α-iron(III) fluoride by PBE+U → volume per atom 14.2 Å^3/atom; vs experimental value: volume 12.98 Å³/atom (diffraction)
Li3Sr4As3F2 (R3m) by r2SCAN → K0 46 GPa
BiF4K (P2_1) by PBE0 → calculated Eg (direct) 7.49 eV, density ρ 5.33 g/cm^3
FeGeTa (Ima2), no spin by r2SCAN → ΔHf -0.12 eV atom⁻¹